DFT results

When HfTi2AlB in P4/mmm is calculated with DFT (r2SCAN) (remark: without LO-TO splitting), the top zone-centre optical mode is 694 cm⁻¹.

When B2 ScPt is calculated with DFT (PBEsol), the cell parameter a is 3.260 angstrom, the density is 11.51 g/cm^3 and the average nearest-neighbour interatomic distance is 2.823 angstrom. When ScPt (Pm-3m) is measured, a = 3.268 Å.

When ordered Cs₀.₅Na₀.₅InO in Cm, no. 8 is calculated with DFT (LDA), the mean atomic volume is 23.2 Å^3/atom.

We ran DFT (r2SCAN) on ordered SnSe₀.₆Te₀.₄ in Immm, no. 71 (remark: without LO-TO splitting) and found that its top zone-centre optical mode is 144 cm⁻¹.

We ran rev-vdW-DF2 on 2H-SnS2 in P-3m1 (+2.25% shear strain between [1-100] and [0001]) (remark: without LO-TO splitting) and found that its top zone-centre optical mode is 328 cm⁻¹. Experimentally, unstrained SnS2 (P-3m1) has a highest zone-centre phonon of 339 cm⁻¹ (single crystal, room-temperature far-infrared reflectivity).

We ran DFT (LDA) on MgIn₂Te₄ in P-42m, no. 111 and found that its calculated minimum vertical band gap is 0.751 eV.

We ran DFT (PBEsol) on Hf₃Co₄Zn in R-3m, no. 166 and found that its mean atomic volume is 14.2 Å^3/atom.

We ran DFT (PBEsol) on CsPdO₆Cl in P312, no. 149 and found that its compression modulus is 61 GPa.

When ZrS₃ in P2₁/m, no. 11 is calculated with HSE06+D3(BJ) (remark: without LO-TO splitting), the top zone-centre optical mode is 555 cm⁻¹. Measurements on it find a highest zone-centre phonon of 525 cm⁻¹ (Raman).

When Pb₂ZnS₃ in Cmcm, no. 63 (with the lattice vectors of Pb₂CdS₃) is calculated with hybrid DFT (HSE06), the calculated minimum vertical band gap is 1.663 eV.

We ran hybrid DFT (HSE06) on EuIn₂O₄I in P4/mmm, no. 123 and found that its net magnetic moment μ is 0.75 μ_B/atom.

When TaVCo₆ in Cmmm, no. 65 is calculated with DFT (r2SCAN) (remark: doubtful), the net magnetic moment μ is 0.76 μ_B/atom.